Calculated properties

## Li2GeO3 (Cmc21)
HSE06@PBE results
calculated band gap: 5.56 eV
measured: optical gap 6.0 eV

## orthorhombic CoNiGeSi (Pmc2$_1$, orthorhombic), (010)-oriented surface, film 5.7 angstroms in thickness
LDA results
calculated band gap: 0.00 eV

## orthorhombic ordered Sn$_{0.5}$Ge$_{0.5}$N (Ima2, orthorhombic), (010)-oriented surface, film 7.7 angstroms in thickness
HSE06@PBE results
calculated band gap: 2.01 eV

## orthorhombic MnCoB$_2$ (Pmc2$_1$, orthorhombic)
PBE results
calculated band gap: 0.00 eV

## zinc-blende ZnTe, (110)-oriented surface, film 10.7 angstroms in thickness
HSE06@PBE results
calculated band gap: 2.55 eV
measured: bulk ZnTe (cubic, F-43m): band gap 2.26 eV (300 K)

## trigonal Ru$_2$Ir (P$\bar{3}$m1, trigonal), (0001)-oriented surface, film 6.6 angstroms in thickness
optB88-vdW results
calculated band gap: 0.00 eV

## moganite (silicon dioxide)
HSE06@PBE results
calculated band gap: 7.79 eV
measured: SiO2 (amorphous, fused silica): band gap 9.0 eV (298 K)

## orthorhombic ordered Ge$_{0.5}$Si$_{0.5}$O$_2$ (Cmmm, orthorhombic), (010)-oriented surface, film 12.3 angstroms in thickness
HSE06@PBE results
calculated band gap: 4.20 eV

## beta-lutetium pyrosilicate
PBEsol results
calculated band gap: 4.62 eV
measured: optical gap 7.15 eV (10 K, exciton peak in synchrotron VUV luminescence excitation)

## wurtzite GaN (P63mc), (10-10) surface, 8.4 Å film
HSE06@PBE results
calculated band gap: 2.65 eV
measured: bulk GaN (2H, P63mc): band gap 3.4 eV

## Hf$_2$PtCu, (110) thin film, thickness of about 9 Å, with substitution of the outermost Cu by Zn
PBEsol results
calculated band gap: 0.00 eV

## tetragonal ordered Sc$_{0.5}$In$_{0.5}$N (I4$_1$/amd, tetragonal)
WC results
calculated band gap: 1.56 eV